Calculated properties

r2SCAN predicts that BaGaSnH (P3m1) has a ⟨V_Bader⟩(Ba) of 28.2 Å³, a ⟨V_Bader⟩(Ga) of 21.6 Å³, a ⟨V_Bader⟩(Sn) of 37.8 Å³ and a ⟨V_Bader⟩(H) of 9.5 Å³.
r2SCAN gives potassium calcium carbonate fluoride (P-6m2) a m_e* (DOS) of 0.62 m_e, an effective density of states at the conduction band edge at room temperature of 1.2e+19 cm^-3, an energy distance from the lowest conduction band to the next of 1.53 eV, an effective mass (holes) of 1.6 m_e, a hole DOS mass m_dh of 4.4 m_e and a valence-band effective DOS at room temperature of 2.3e+20 cm^-3.
r²SCAN+U gives SrMoO3 (C2/m) an effective hole mass parallel to b of 1.4 m_e, an effective hole mass along a direction tilted 2° from the normal to the a–b plane of 1.8 m_e and a hole eff. mass (2° from a) of 17 m_e.
r2SCAN predicts that BaCaCu2Zn2 (P-3m1) has a wavelength at the reflectance minimum of 630 nm and a minimum reflectance of the dip of 63 %.
r2SCAN predicts that GeSc6Te5 (C2/m) has a tellurium 5s occupation number per atom of 1.7, a centroid of the occupied Te 5s PDOS (E_F = 0) of -12.63 eV, a tellurium 5p occupation number per atom of 4.7 and a centroid of the occupied Te 5p PDOS (E_F = 0) of -4.28 eV.
r2SCAN gives Sr2CaAg (Pnma) an elastic stiffness constant C44 of 4.9 GPa, an elastic stiffness constant C55 of 12.6 GPa and an elastic stiffness constant C66 of 11.2 GPa.
r2SCAN gives CaAg2Au4Sn (R-3m) a spectral extent of optical hyperbolicity of 0.00 eV and an absorptive part ε_2 of the interband dielectric function averaged from 800 to 2500 nm of 52.
r2SCAN gives Ca2Cu9La (R-3m) a real dielectric function ε_1(633 nm) of -8.8 and an ε_2 at 633 nm of 11.
HSE06 predicts that GdMoO4F (P21/c) has a computed energy gap of 5.32 eV.
r²SCAN+rVV10 gives AgCsPuS2Se (P21/m) a magnetization M of 0.67 μB per atom.
r²SCAN+rVV10 predicts that C38H30S2 (P-1) has a bulk/shear modulus ratio of 2.16, a longitudinal wave velocity of 3.76 km s⁻¹, a transverse elastic wave velocity v_t of 2.01 km s⁻¹, a v_m of 2.25 km s⁻¹, a T_D of 317 K and a minimum lattice thermal conductivity of 0.97 W/m·K.
HSE06 gives ErHo2K3Se6 (C2/m) (remark: 4f levels left out) a computed lowest direct bandgap of 3.30 eV.
r2SCAN gives As2CuPdSr (P4/nmm) a ⟨V_Bader⟩(Sr) of 17.9 Å³, a ⟨V_Bader⟩(Pd) of 19.5 Å³, a ⟨V_Bader⟩(Cu) of 14.4 Å³ and a ⟨V_Bader⟩(As) of 22.2 Å³.
r²SCAN+rVV10 predicts that LaSeSrTe (R3m) has a ρλ product along the least favorable axis of 28.1 ×10⁻¹⁶ Ω m².
r2SCAN gives Gd3Sn7 (Cmmm) an average volume per atom of 26.4 A^3/atom. In the lab, it shows a volume of 25.91 Å³/atom (diffraction).
r²SCAN+rVV10 gives AtInTe (P21/c) an energy above hull (E_hull) of 0.0 meV per atom, a density ρ of 6.19 g/cm^3 and a heat of formation with spin-orbit effects included of -0.401 eV atom⁻¹.